{"compound": "tetragonal GeSi₂N₄", "space_group": "#122", "method": "RPBE", "cell volume per atom [A^3/atom]": 10.6}
{"compound": "orthorhombic Sn₂ZrSiO₆", "space_group": "#38", "method": "PBEsol", "harmonic mean of the directional hole effective masses [m0]": 0.437}
{"compound": "ZrHf2SSe5", "space_group": "P3m1", "method": "LDA", "theoretical bandgap energy [eV]": 0.32}
{"compound": "cubic Ba₂TiSnO₆", "space_group": "#225", "method": "PBEsol", "electron effective mass [m0]": 0.47}
{"compound": "chalcopyrite CuAlTe₂", "system": "-2.4% uniaxial strain parallel to [110]", "method": "SevenNet-l3i5 (machine-learned potential)", "minimum optical phonon frequency ω_min at the Γ point (imaginary modes negative) [cm-1]": 57.27}
{"compound": "trigonal Ge₃Br₂I₄", "space_group": "#164", "method": "rev-vdW-DF2", "theoretical min. direct gap [eV]": 1.283}
{"compound": "orthorhombic CuTaO₃", "space_group": "#63", "method": "PBE", "electron effective mass [m0]": 1.14}
{"compound": "Mg2CdSnO4", "space_group": "P4mm", "method": "PBE", "a-axis length [Å]": 3.961, "c [Å]": 7.779, "mass density [g/cm3]": 4.677, "nearest-neighbor distance averaged over all atoms [Å]": 2.089}
{"compound": "trigonal Ga₂NP", "space_group": "#156", "system": "under 2.5 GPa pressure", "method": "PBE+D3(BJ)", "near-Fermi-level density of states (DOS, window half-width ≈ 0.2 eV) [states/eV per atom]": 0.079}
{"compound": "orthorhombic ordered Sn₀.₅Ge₀.₅O₂", "space_group": "#65", "system": "+1% (001) biaxial strain", "method": "PET-OMat-S (machine-learned potential)", "ΔE vs. the undeformed cell [meV per atom]": 1.980, "mean in-plane stress (negative in compression) [GPa]": 2.765}
{"compound": "CdI2-type MgBr₂", "space_group": "#164", "method": "WC", "theoretical min. direct gap [eV]": 4.243, "expt.": "band gap 8.2 eV"}
{"compound": "rhombohedral LaYAl₂O₆", "space_group": "#155", "method": "TPSS", "theoretical min. direct gap [eV]": 4.731}
{"compound": "Li8SnO6", "space_group": "R-3", "system": "+1% biaxial strain in the (10-10) plane", "method": "PBEsol", "cell volume per atom [A^3/atom]": 8.9, "expt.": "unstrained Li8SnO6 (R-3): volume 8.77 Å³/atom (diffraction)"}
{"compound": "vacancy-ordered double perovskite K₂SnCl₆", "space_group": "#225", "method": "PBEsol", "theoretical min. direct gap [eV]": 2.331}
{"compound": "MgHgO2", "space_group": "P3m1", "method": "PET-OMat-S (machine-learned potential)", "bulk modulus B [GPa]": 90}
{"compound": "trigonal InGa₃Se₃S", "space_group": "#156", "system": "+2% (0001) biaxial strain", "method": "HSE06@PBE", "theoretical bandgap energy [eV]": 0.89}